First-principles data

| Crystal | Symmetry | System | Functional | Remark | Result | lab value |
|---|---|---|---|---|---|---|
| monoclinic Ga7BAs8 | Pm | - | GFN1-xTB (tight binding) | - | lowest optical phonon at the zone centre (negative if imaginary) 44.55 cm⁻¹ | - |
| HfTaTe4 | - | sheet, +3% biaxial strain in its plane | vdW-DF2 | - | density of states within about 0.2 eV of the Fermi level 0.564 states/eV per atom | - |
| monoclinic ordered Ca0.5Sr0.5O2 | C2/m | - | HSE06@PBE | - | computed band gap 5.2 eV | - |
| trigonal Al3B3N4Sb2 | P3m1 | - | optB88-vdW | - | density of states within about 0.4 eV of the Fermi level 0.154 states/eV per atom | - |
| ferroelectric LN | R3c | biaxially strained by +1.2% in the (11-20) plane | PET-MAD-S 1.6 (machine-learned potential) | - | energy relative to the unstrained cell 2.211 meV/atom; mean in-plane stress, positive in tension 2.692 GPa | - |
| orthorhombic hafnium molybdenum nitride Hf2MoN3 | Immm | - | PET-OMat-S (machine-learned potential) | - | energy of formation -1.3 eV per atom | - |
| hcp elemental silver | P63/mmc | uniaxially strained by +0.5% along [0001] | DFT (PBE) | - | lowest optical phonon at the zone centre (negative if imaginary) 64.15 cm⁻¹ | - |
| alpha-aluminum oxide | - | - | DFT (PBE) | - | lattice constant a 4.808 Å; lattice constant c 13.12 Å; density 3.868 g/cm³; mean distance to the nearest neighbour 1.874 Å; shortest distance from O to its first shell of neighbours 1.874 Å; longest distance from O to its first shell of neighbours 1.991 Å | a = 4.759, c = 12.91 Å, density 3.96 g/cm³ (α (corundum), ceramic, 99.9% pure) |
| orthorhombic iron cobalt telluride FeCoTe2 | Imm2 | - | DFT (PBEsol) | - | net moment 0.4 μB per atom | - |
| NbTa2 | P-3m1 | - | DFT (PBE) | - | density of states within about 0.2 eV of the Fermi level 1.347 states/eV per atom | - |
| VPtSSe3 | P3m1 | - | RPBE | - | computed band gap 0.0 eV | - |
| tetragonal Ti-Mo-Co compound TiMo3Co8 | P-4m2 | (001) in-plane biaxial strain of +2%, no out-of-plane cell relaxation | DFT (PBEsol) | - | net moment 0.4 μB per atom | - |
| In2Al2PAs3 | Pmm2 | - | DFT (PBEsol) | - | volume 25 Å³ per atom | - |
| SnC | P3m1 | - | PW91 | - | density of states within about 0.2 eV of the Fermi level 0.106 states/eV per atom | - |
| rhombohedral strontium titanium zirconium oxide SrTi2ZrO6 | R32 | - | SevenNet-l3i5 (machine-learned potential) | - | volume 12 Å³ per atom | - |
| orthorhombic scandium lutetium tantalum oxide ScLuTa2O8 | Imm2 | - | DFT-LDA | doubtful: it includes the strain energy of another functional's geometry | energy of formation -3.5 eV per atom | - |
| rhombohedral Fe-Ir compound FeIr | R-3m | biaxially strained by +1.5% in the (0001) plane | PET-OMat-S (machine-learned potential) | - | energy relative to the unstrained cell -1.456 meV/atom; mean in-plane stress, positive in tension -0.458 GPa | - |
| Y2PbZrO6 | R32 | - | HSE06 hybrid DFT | - | computed band gap 3.0 eV | - |
| Pb3C2Ge | P3m1 | - | DFT-LDA | - | density of states within about 0.4 eV of the Fermi level 0.213 states/eV per atom | - |
| hexagonal ordered Ta0.5Nb0.5C | P-6 | uniaxially strained by +2.25% along [0001] | r2SCAN meta-GGA | - | density of states within about 0.4 eV of the Fermi level 0.476 states/eV per atom | - |
| monoclinic tungsten ruthenium oxide WRu3O8 | P2/m | biaxially strained by +3% in the (001) plane | r2SCAN+rVV10 | doubtful: the average over energy may be far from the value at the Fermi level itself, and can even change the other way | density of states within about 0.4 eV of the Fermi level 0.549 states/eV per atom | - |
| WMoO6 | P6/mmm | - | DFT (PBEsol) | - | volume 15 Å³ per atom | - |
| tetragonal BiCuSeO | P4/nmm | (110) in-plane biaxial strain of -3%, no out-of-plane cell relaxation | DFT (PBEsol) | - | hole mass (harmonic mean over directions) 0.375 m_e; energy relative to the unstrained cell 21.56 meV/atom; mean in-plane stress, positive in tension -7.152 GPa | BiCuSeO (P4/nmm): hole mass 0.8 m_e (polycrystal, 298 K, density-of-states, undoped, single parabolic band analysis with acoustic phonon scattering, Seebeck and carrier concentration) |
| hexagonal tantalum germanide TaGe | P63/mmc | under 4 GPa pressure, NiAs-type starting geometry | r2SCAN meta-GGA | doubtful: it includes the strain energy of another functional's geometry | enthalpy relative to the zinc blende structure -1275 meV/atom | - |
| tetragonal lead palladium mercury oxide Pb2PdHgO4 | P4/mmm | - | DFT-LDA | doubtful: it relaxed to a cell whose proportions differ from the given one's by over 8% | computed band gap 0.0 eV | - |
| MgAg2In | Fm-3m | on the lattice of LiAg2In | DFT (PBE) | - | lowest optical phonon at the zone centre (negative if imaginary) 98.70 cm⁻¹ | - |
| AlTaN2O | C2/m | +2.4% biaxial strain in the (001) plane | HSE06@PBE | - | computed band gap 2.6 eV | - |
| MoTe2 | - | sheet, +1% biaxial strain in its plane | HSE06 hybrid DFT | - | electron affinity 3.6 eV | - |
| 4H-SiC | P63mc | - | HSE06@PBE | - | computed band gap 3.2 eV | band gap 3.2 eV (4H, 298 K) |
| rhombohedral VSiCSn | R3m | - | PET-OMat-S (machine-learned potential) | doubtful: it includes the strain energy of another functional's geometry | energy of formation 0.6 eV per atom | - |
| PdNiIn2Sn4 | P-3m1 | - | vdW-DF-C09 | - | lowest optical phonon at the zone centre (negative if imaginary) 40.67 cm⁻¹ | - |
| rock-salt indium(III) phosphide | - | - | DFT-LDA | - | volume 20 Å³ per atom | InP (F-43m): volume 25.03 Å³/atom (diffraction) |